DFT results

According to DFT-r2SCAN, Al4N6Sc9 in No. 12 has a D_calc of 3.68 g/cc, an energy relative to competing phases of 72 meV per atom, an E_coh of 5.68 eV/atom and a density of states at the Fermi energy of 0.33 per eV per atom.
According to DFT-r2SCAN, In2N3Ti4 in No. 166 has an elastic shear modulus of 97.5 GPa and a Young's modulus E of 245 GPa.
According to r2SCAN+rVV10, Mo3N4Ta3 in No. 99 has a bulk elastic modulus of 338 GPa.
At the DFT-r2SCAN level, the IrW (010) surface in No. 62 (remark: on (010), O next to W, H to Ir and W) shows an E_a(H2O* dissociation, r2SCAN) of 0.56 eV and a r2SCAN transition-state energy for H2O dissociation of -0.29 eV.
According to DFT-r2SCAN, a neutral Sc-site vacancy (VSc) in NaScSe2 in No. 166 has a change in total supercell magnetisation on introducing a vacancy of 0.00 μ_B.
At the r2SCAN+rVV10 level, Hf5O12Rb2Tl2 in No. 147 shows a mean atomic volume of 15.8 Å³ per atom.
According to DFT-r2SCAN, Si4V in No. 21 has a D_calc of 3.67 g/cc, an energy relative to competing phases of 343 meV per atom, an E_coh of 4.60 eV/atom and a density of states at the Fermi energy of 0.41 per eV per atom.
According to DFT-PBEsol, the Br8C4Hf8Pd (0001) surface in No. 156 has a specific surface energy of 0.15 J m⁻².
According to DFT-r2SCAN, AgAlBLiS4 in No. 82 has an elastic shear modulus of 30 GPa and a Young's modulus E of 80 GPa.
According to DFT-HSE06, O4SiZn2-II has a computed electronic band gap of 4.74 eV. Experiment gives O4SiZn2 (willemite, R-3) a band gap of 5.4 eV.
At the DFT-r2SCAN level, GeRuTi in No. 62 shows a D_calc of 8.10 g/cc, an energy relative to competing phases of 91 meV per atom, an E_coh of 5.59 eV/atom and a density of states at the Fermi energy of 0.22 per eV per atom.
At the DFT-r2SCAN level, CuLa2O6Sc in No. 14 shows an elastic shear modulus of 81 GPa and a Young's modulus E of 208 GPa.
At the DFT-r2SCAN level, θ-Al2Cu shows a √⟨v_F²⟩ of 11.60 10⁵ m/s.
According to DFT-r2SCAN, NiSc3 in No. 62 has a net spin moment of 0.00 Bohr magnetons per atom.
According to DFT-r2SCAN, Rb7Cu5Nb4O4Te12 in P42/mcm has a net spin moment of 0.00 Bohr magnetons per atom.
According to DFT-HSE06, Bi15F32O8Tl in No. 1 has a computed electronic band gap of 4.38 eV.
At the DFT-r2SCAN level, AlGeHfZn in No. 47 shows a D_calc of 8.60 g/cc, an E_coh of 4.11 eV/atom and a density of states at the Fermi energy of 0.359 per eV per atom.
According to DFT-r2SCAN, Au8PdRh6Ru9 in No. 157 has an elastic shear modulus of 60 GPa and a Young's modulus E of 164 GPa.
At the DFT-r2SCAN level, AgAu3InPd5 in No. 123 shows a bulk elastic modulus of 154 GPa.
According to vdW-DF3-opt2, Ba3SbTe in No. 156 has a heat of formation of -1.14 eV/atom.
According to DFT-HSE06, β-cristobalite-type GeO2 in No. 122 has a computed minimum direct energy gap of 6.00 eV, a D_calc of 3.50 g/cc and an energy relative to competing phases of 10 meV per atom. In the lab, GeO2 (phase not stated) shows a density of 4.28 g/cm³. In the lab, GeO2 (rutile, P42/mnm) shows a band gap of 4.68 eV (10 K, optical absorption).
At the DFT-r2SCAN level, Cd3CsPt2 in No. 63 shows a net spin moment of 0.00 Bohr magnetons per atom.
At the r2SCAN+rVV10 level, the CdGeLi2S2Se2 (010) surface in No. 31 (against: water) shows an ionisation potential from a semi-local functional of 6.11 eV and an electron affinity E_ea calculated with a semilocal XC functional of 3.56 eV.
According to DFT-r2SCAN, an interstitial H atom (H_i) in ordered In0.5Al1.5O3 in No. 146 has a lattice volume expansion due to a single hydrogen interstitial of 7.4 Å3 and a change in total magnetization of the cell upon insertion of one H atom of 0.00 μ_B.
According to G0W0 from r2SCAN (with r2SCAN's spin-orbit coupling added), Mg2TlIn5Si2As2P8 in P-421m has a computed direct QP gap (G₀W₀+SOC) of 1.15 eV and a computed G₀W₀+SOC gap difference E_g(direct) − E_g(fundamental) of 0.00 eV.
At the DFT-r2SCAN level, the (10-14) surface of HfTaC2 in R-3m (remark: on (10−14), next to C and Hf) shows a r²SCAN barrier height E_b for dissociative chemisorption of gaseous H2 of 0.45 eV, an E_a(H2* dissociation, r2SCAN) of 0.64 eV, a r2SCAN transition-state energy for H2 dissociation of 0.45 eV and an adsorption energy ΔE_ads of H2 dissociated into neighboring fragments, calculated with r2SCAN of 0.26 eV.
According to DFT (LDA), Cu6Ga3S4Sc2Si25Zr17 in No. 38 has a heat of formation of -0.87 eV/atom.
At the r2SCAN+rVV10 level, RaAc9Sb6Te3Se in P4/mmm shows a net spin moment of 0.00 Bohr magnetons per atom.
According to DFT-r2SCAN, the Na22S31Sb7 (001) surface in No. 1 (remark: perhaps lowered by a distortion) has a specific surface energy of 0.23 J m⁻².
At the DFT-r2SCAN level, Ge4IrNi3 in No. 11 shows an elastic shear modulus of 74 GPa and a Young's modulus E of 193 GPa.
According to DFT-HSE06, AlCuSTe in No. 9 has a computed minimum direct energy gap of 2.49 eV.
According to DFT-r2SCAN, the N2SrZr (001) surface in No. 129 has a specific surface energy of 0.93 J m⁻².